First-principles data

4H-SiC (-1.6% isotropic strain within the (0001) plane) was studied in GGA-PBEsol, where its average volume per atom equals 10.1 Å³/atom. In experiments on unstrained SiC (R3m), the volume is 10.35 Å³/atom (diffraction).
Within RPBE, orthorhombic tridymite (SiO2) (C222_1) (+1% isotropic strain within the (100) plane) is found to have an average volume per atom of 15.4 Å³/atom. Experimentally, unstrained SiO2 (C2221) has a volume of 15.08 Å³/atom (diffraction).
VHfSe4 (Pc) was studied in GGA-PBEsol, where its average volume per atom equals 21.5 Å³/atom.
Ti2LaNaO6 (I-42m) was studied in GGA-PBEsol (remark: without LO-TO splitting), where its ω_max(Γ) equals 818 cm^-1.
Within GGA-PBEsol, SrCaHf2O6 (P4/mmm) is found to have a conduction-band effective mass of 0.48 m_e.
Within r2SCAN meta-GGA, SnCdO3 (C2/m) (+2.4% [010] uniaxial strain, lateral dimensions fixed) (remark: doubtful) is found to have a hole effective mass (harmonic mean over directions) of 2.462 m_e.
Within GGA-PBEsol, α-MgH2 is found to have a ρ of 1.456 g/cm^3, a mean distance to the closest neighbouring atom of 1.925 Å, a lattice parameter along the a axis of 4.469 Å, a unit-cell parameter c of 3.005 Å and a mean distance d_avg of the 3 nearest atoms from the H site of 1.938 Å. Experimentally, it has a density of 1.44 g/cm³ and a = 4.503, c = 3.012 Å (α, rutile type).
Within r2SCAN+D3(BJ), GaInSe2 (P4/mmm) is found to have an average volume per atom of 22.6 Å³/atom.